At the PW91 level, β-FeB (space group Pnma) shows a density of states within about 0.2 eV of the Fermi level of 0.776 states/eV per atom, a spin polarisation near the Fermi level of -75.26 % and a largest spin moment on one atom of 1.201 μB. In experiments on it, the ordered moment is 1.1 μB (for Fe, 4 K, magnetisation). According to GGA-PBEsol, a (001) film of Si2C3 (about 8 Å thick, with Ge for the outermost Si) has a density of states within about 0.2 eV of the Fermi level of 0.342 states/eV per atom. At the r2SCAN+D3(BJ) level, InB3N2P2 (space group P21/m) shows a lattice constant a of 5.532 Å, a lattice constant b of 3.050 Å, a lattice constant c of 13.22 Å, a density of 3.557 g/cm³, a mean distance to the nearest neighbour of 1.722 Å and a β of the conventional cell of 96.84 °. At the SevenNet-l3i5 (machine-learned potential) level, a neutral vacant Sn site (Va_Sn) (next to 4 Sn) in ordered Ge0.4Sn0.6 (space group No. 12) (30-atom cell, Sn-rich growth conditions) shows a formation energy of 0.72 eV. According to SevenNet-0 (machine-learned potential), B2CrMo (space group No. 109) has a shear modulus (Hill average) of 86.59 GPa, a Young's modulus (Hill average) of 236.8 GPa, an elastic constant C11 of 388.6 GPa, an elastic constant C12 of 223.4 GPa, an elastic constant C13 of 259.8 GPa and an elastic constant C33 of 425.3 GPa. At the PET-OMat-S (machine-learned potential) level, Al3As2In5Sb6 (space group No. 6) shows a formation energy of -0.15 eV/atom. At the rigid-ion Morse (force field) level, BaO6SrZr2 (space group No. 123) shows a volume of 14.6 Å³/atom. According to DFT-LDA, N2ScTi (space group No. 59) has a formation energy of -2.35 eV/atom. According to GGA-PBEsol, the In (111) surface (space group No. 229) (4.3 Å thick film) has a surface energy of 0.57 J/m2. Measurements on In (I4/mmm) find a mean surface energy of 0.6 J/m². At the DFT-LDA level, the CdMg2O4Zn (11-20) surface (space group No. 156) (6.6 Å thick film) shows an electron affinity of 4.24 eV. At the PET-OMat-S (machine-learned potential) level, the CoGeNiSi (110) surface (space group No. 99) (6.6 Å thick film) shows a surface energy of 0.95 J/m2. At the r²SCAN level, the Mg2S3Sn (10-10) surface (space group No. 164) (13.1 Å thick film) shows a surface energy of 0.66 J/m2. According to GGA-PBEsol, Al at the Cd position (Al_Cd) in CdMg2Te4Zn (space group No. 156) (substitution level 1/4) (remark: doubtful: the moment doesn't fit the electron count, so bands are partly filled on this k-mesh) has a net spin moment of the cell of 0.527 μB and a largest spin moment on one atom of 0.063 μB. According to PBE0, 2H-CuInO2 (space group No. 194) (remark: doubtful: the step to a band edge, which was taken from another method's bands, may not hold here) has a calculated widest gap near the Fermi level of 2.302 eV and a calculated gap between filled and empty levels of 2.302 eV. At the revTPSS level, Ge substituting for As in omeiite (OsAs2) (space group Pnnm) (1 in 16) shows a calculated widest gap near the Fermi level of 0.549 eV and a calculated gap between filled and empty levels of 0.000 eV. In the lab, OsAs2 (Pnnm) shows an optical gap of 0.9 eV (at 300 K, by optical reflection, on a polycrystal). At the GGA-PBE level, Sn at the Sc position (Sn_Sc) (site 1 of 3) in ordered Sc0.5In0.5N (space group No. 5) (substitution level 1/9) (remark: doubtful) shows a mean distance from the doped site to its 6 nearest neighbours of 2.307 Å. At the SevenNet-0 (machine-learned potential) level, HfZrNbN3 (space group P3m1) (remark: without LO-TO splitting) shows a highest zone-center phonon frequency of 523 cm-1. At the r²SCAN level, the NbO4Ti (100) surface (space group No. 44) (3.9 Å thick film) (remark: doubtful: it includes the strain energy of another functional's geometry) shows a surface energy of 0.55 J/m2. At the PBE+D3(BJ) level, a neutral vacant Te site (Va_Te) (site 2 of 4) in ordered W0.5Mo0.5Te2 (space group No. 11) (24-atom cell, chemical potentials of the pure elements) shows a formation energy of 2.57 eV. According to SevenNet-l3i5 (machine-learned potential), ilmenite-type ZnSnO3 (space group R-3) has a volume of 11.9 Å³/atom. At the r²SCAN level, the CdMgO4Zn2 (010) surface (space group No. 38) (7.9 Å thick film) shows a calculated band gap of 0.00 eV. At the PBE+D3(BJ) level, a neutral vacant Al site (Va_Al) (next to 1 As and 3 P) in ordered AlP0.5As0.5 (space group No. 160) (simulation box of 28 atoms) (remark: doubtful: the moment doesn't fit the electron count, so bands are partly filled on this k-mesh) shows a net spin moment of the cell of 2.861 μB and a largest spin moment on one atom of 0.276 μB. According to r²SCAN, Mo6N8TiV (space group No. 164) (remark: doubtful: it includes the strain energy of another functional's geometry) has an energy of mixing from TiMo3N4 and VMo3N4 in the P63/mmc structure of -0.307 meV/atom. According to GGA-PBEsol, a neutral vacant O site (Va_O) (next to 4 Mg and 2 Zn) in ordered Mg0.75Zn0.25O (space group No. 65) (-1% equibiaxial strain in (001) ∥ cubic {110}, supercell size: 32 atoms, pure elemental reservoirs) has a formation energy of 5.65 eV. According to HSE06@PBE, a free-standing 2D crystal of 1T-SSeSn (2L) (remark: doubtful) has an electron affinity of 5.38 eV. According to GGA-PBEsol, ordered Sc0.5Ga0.5N (space group No. 31) has a bulk modulus of 157 GPa. At the PBEsol+D3(BJ) level, a neutral vacant Ga site (Va_Ga) (next to 1 As, 2 P and 1 Sb) in As3Ga6PSb2 (space group No. 1) (24-atom cell, chemical potentials of the pure elements) (remark: doubtful) shows a formation energy of 2.62 eV. At the revPBE level, Li2NbO6Ta (space group No. 146) shows a volume of 11.2 Å³/atom. According to r²SCAN, the hcp Li (0001) surface (space group No. 194) (10.0 Å thick film) has a density of states within about 0.2 eV of the Fermi level of 0.476 states/eV per atom. At the GGA-PBE level, the ReSiTi (10-10) surface (space group No. 189) (7.9 Å thick film) shows a density of states within about 0.2 eV of the Fermi level of 0.803 states/eV per atom. At the PET-OMat-S (machine-learned potential) level, a neutral vacant Sb site (Va_Sb) (next to 1 Al and 3 Ga) in AlAs2Ga4Sb3 (space group No. 160) (30-atom cell, chemical potentials of the pure elements) shows a formation energy of 2.57 eV. At the RPBE level, the (001) surface of CdO (space group Fm-3m) (9.4 Å film) shows a surface energy of 0.54 J/m2. In experiments on CdO (Fm-3m), the mean surface energy is 0.5 J/m² (rough surface enthalpy from heat of dissolution of powder, heat of solution calorimetry).